Computed values

Within PBEsol, SrTiO3 (Amm2) (-3% uniaxial strain along [001]) is found to have a calculated band gap of 1.75 eV. As measured, unstrained SrTiO3 (Pm-3m) has a band gap of 3.2 eV (298 K).
Within PBE, SmLaCrGa6 (F-43m, cubic) is found to have a cell volume per atom of 20.1 Å³/atom.
TaPtTe4 (C2/m) (at 4 GPa) was studied in PBE+D3(BJ), where its cell volume per atom equals 24.4 Å³/atom.
AlIn5As6 (Cm) (-2% uniaxial strain along [010]) was studied in MACE-MPA-0 (machine-learned potential), where its strain energy per atom equals 2.306 meV atom⁻¹ and its uniaxial normal stress (compression negative) equals -1.302 GPa.
LiZn (Pm-3m, cubic) was studied in PBEsol, where its lattice parameter a equals 3.033 Å, its crystallographic density D_x equals 4.303 g/cm^3 and its mean NN distance equals 2.627 Å.
GeSe (P63/mmc) was studied in rev-vdW-DF2, where its electronic DOS in a window of about ±0.2 eV centered on the Fermi energy equals 0.138 states/eV per atom, its VRH shear modulus G equals 31.01 GPa, its VRH Young's modulus equals 78.60 GPa, its ΔE relative to Pnma equals 71.06 meV atom⁻¹, its Poisson's ratio ν_H in the Hill approximation equals 0.267 and its longitudinal sound velocity v_l (polycrystalline) equals 4.219 km/s.
Li2VNbO6 (Amm2) was studied in MACE-MPA-0 (machine-learned potential), where its bulk modulus B equals 61 GPa.
thallium arsenic selenide (Tl3AsSe3) (R3m, rhombohedral) was studied in r2SCAN, where its calculated direct gap E_g,dir equals 1.004 eV. In experiments on it, the band gap is 1.3 eV.
Ta4GeC3 (P-43m, cubic) was studied in LDA, where its calculated band gap equals 0.00 eV.
Within optB88-vdW, CsKHCl (P4mm, tetragonal) is found to have an electron effective mass of 0.84 m_e.
indium metaphosphate (InP3O9) (Cc, monoclinic) (biaxially strained by +0.8% in the (001) plane) was studied in PBE, where its strain energy per atom equals 0.401 meV atom⁻¹ and its average in-plane stress (σ_xx + σ_yy)/2 (tensile > 0) equals 0.903 GPa.
Sr2TiSnO6 (I4/m, tetragonal) was studied in WC, where its calculated band gap equals 3.09 eV.
Ag2CuAl (Cm, monoclinic) (Cm-ordered, unlike-pair fraction 100%) was studied in r2SCAN, where its electronic DOS in a window of about ±0.4 eV centered on the Fermi energy equals 0.258 states/eV per atom.
Within vdW-DF, ordered MoS0.25Se1.75 (Cm, monoclinic) is found to have a cell volume per atom of 23.0 Å³/atom.
Within r2SCAN, Au2P3 (C2/m, monoclinic) (uniaxially strained by +3% along [001]) is found to have a cell volume per atom of 19.4 Å³/atom. In experiments on unstrained Au2P3 (C2/m), the volume is 18.77 Å³/atom (diffraction).
AlB3N4 (Imm2, orthorhombic) (at 3 GPa) was studied in GFN1-xTB (tight binding), where its cell volume per atom equals 9.9 Å³/atom.